Calculated properties

DFT (r²SCAN) run on ZnVF4 (space group I4_1md), start: r²SCAN finished: r2SCAN mean-field band gap underlying one-shot GW = 0.90 eV
r2SCAN run on scandium chromite (space group R3c) finished: largest local moment = 2.34 Bohr magnetons, saturation magnetisation μ_0M_s = 0.00 T, energetic preference for ferromagnetism over the lowest-lying alternative ordering = -11 meV per magnetic atom [expt.: ScCrO3 (Pnma): ordered moment = 2.7 μB (for Cr, at 1.5 K, by neutron diffraction, on a powder)]
r²SCAN+U run on Ra2FePdO6 (space group C2/m) finished: mean atomic volume = 15.2 Å3/atom
r2SCAN run on BaCdBiSb (space group I4/mmm) finished: ΔH_f = -0.74 eV per atom
r2SCAN run on PdSb2O6 (space group P-31m) finished: ρ = 6.69 g/cm³, E_coh = 4.13 eV per atom
HSE06 run on KNbS2 (space group P6_3/mmc) finished: calculated minimum direct band gap = 1.54 eV
r2SCAN run on YMn2O4 (space group P-1) finished: mean atomic volume = 11.2 Å3/atom
r²SCAN+rVV10 run on MgNiSb (space group P4/nmm) finished: mean atomic volume = 18.1 Å3/atom
r²SCAN+U run on AuMoF8 (space group I-4m2) finished: ρ = 5.02 g/cm³, energy above the convex hull of competing phases = 87 meV atom⁻¹
PBE run on RhAl3 (space group Pm-3n) finished: ΔH_f = -0.59 eV per atom
PBE run on MgBe2B2N4 (space group P4/m) finished: ρ = 3.11 g/cm³, energy above the convex hull of competing phases = 316 meV atom⁻¹, E_coh = 5.54 eV per atom
r2SCAN run on Rb7Mn2F11 (space group I4/mmm) finished: mean atomic volume = 19.3 Å3/atom
r2SCAN run on BaSrCeFeO6 (space group I-4m2) finished: magnetic moment per atom = 0.00 μ_B/atom
r2SCAN run on MgTa2S4 (space group Pmma) finished: G = 65 GPa, Young's modulus = 161 GPa
r²SCAN+U run on Ag2CrF6 (space group C2) finished: ΔH_f = -2.04 eV per atom
r2SCAN run on TiCuSn (space group P6_3/mmc) finished: bulk modulus = 119 GPa
r2SCAN run on Ca2EuNbO6 (space group R3) finished: G = 57 GPa, Young's modulus = 148 GPa
r2SCAN run on Tl2PdCl6 (space group Fm-3m) finished: ρ = 5.11 g/cm³, energy above the convex hull of competing phases = -28 meV atom⁻¹, E_coh = 2.71 eV per atom
r2SCAN run on KMnSb (space group P4/nmm) finished: ρ = 4.03 g/cm³, energy above the convex hull of competing phases = -173 meV atom⁻¹, E_coh = 2.77 eV per atom
r²SCAN+U run on TlFeO2 (space group R32) finished: largest local moment = 3.67 Bohr magnetons, saturation magnetisation μ_0M_s = 0.00 T, energetic preference for ferromagnetism over the lowest-lying alternative ordering = -316.2 meV per magnetic atom
PBEsol, quasi-harmonic to first order run on LaPtCu (space group P6_3/mmc) finished: PBEsol coefficient of linear thermal expansion (CLTE) at 300 K, averaged over the three axes = 9.3 ×10⁻⁶ K⁻¹, linear thermal expansivity α averaged from 300 K to 1000 K using the PBEsol functional = 9.6 ×10⁻⁶ K⁻¹, PBEsol Grüneisen parameter γ at 300 K = 1.28, thermal pressure coefficient αK_T at 300 K (PBEsol) = 2.52 MPa/K
r2SCAN run on HfFe5 (space group R-3m) finished: ΔH_f = -0.09 eV per atom
r²SCANh run on mercuric sulfate (space group C2/c) finished: calculated energy band gap = 3.50 eV [expt.: HgSO4 (Pmn21): band gap = 4.13 eV (298 K, UV-Vis-NIR transmittance)]
r2SCAN run on Na2AgInF7 (space group Imma) finished: ΔH_f = -2.44 eV per atom
r2SCAN run on Mn5Co3N (space group P4/mmm) finished: magnetic moment per atom = 1.47 μ_B/atom
HSE06 run on Lu3ScTe6 (space group C2/m) finished: calculated energy band gap = 1.22 eV
r2SCAN run on CdFeO3 (space group Cm) finished: magnetic moment per atom = 0.00 μ_B/atom
r²SCAN+rVV10 run on ferrous sulfide (space group C2) finished: calculated energy band gap = 0.00 eV [expt.: FeS (phase not stated): band gap = 0.1 eV]
r2SCAN run on CrBeB (space group Pnma) finished: mean atomic volume = 8.0 Å3/atom
r2SCAN run on Mg2Pt2Pb (space group P4/mbm) finished: calculated energy band gap = 0.00 eV
PBE run on CrIr (space group P4/mmm) finished: ρ = 14.54 g/cm³, energy above the convex hull of competing phases = 285 meV atom⁻¹, E_coh = 5.68 eV per atom, N(E_F) = 1.06 per eV per atom
r2SCAN run on BaSrPtH6 (space group Pbam) finished: calculated minimum direct band gap = 1.78 eV